DFT results

## Y3Sc2Al3O12 (Ia-3d)
HSEsol results
unit-cell edge length a: 12.230 Å
measured: a = 12.271 Å (diffraction)

## CdIn₂S₄ (cadmium thioindate) (Fd3̄m)
r²SCAN results
E_form: -0.8 eV/atom

## siderite (iron(II) carbonate)
HSE06+D3 results
remark: D3 may have made this false
B_0: 127 GPa
measured: bulk modulus 117 GPa (siderite, 300 K)

## C14 HfMn₂ (P6₃/mmc)
vdW-DF3-opt2 results
unit-cell edge length a: 4.853 Å
c-axis length: 8.072 Å
measured: a = 4.995, c = 8.213 Å (diffraction)

## Mo₃Ni₂O₈ (P6₃mc)
r²SCAN results
calculated E_g^dir: 1.32 eV

## OsGe₂ (osmium digermanide) (C2/m)
revPBE+D3 results
unit-cell edge length a: 8.992 Å
b-axis lattice constant: 3.073 Å
c-axis length: 7.653 Å
∠(a, c): 119.15 deg

## spinel zinc cobaltite
HSE06 results
remark: without LO-TO splitting
highest phonon wavenumber at q = 0 (without LO–TO splitting): 749 cm-1
measured: ZnCo2O4 (spinel, Fd-3m): highest zone-centre phonon 686.31 cm⁻¹ (A1g, highest Raman mode, cation-disordered electrodeposited film, Raman spectroscopy)

## tetragonal Br₅CsPb₂
r2SCAN+D3 results
B_0: 17 GPa
measured: bulk modulus 11.5 GPa (tetragonal layered, high-pressure diffraction)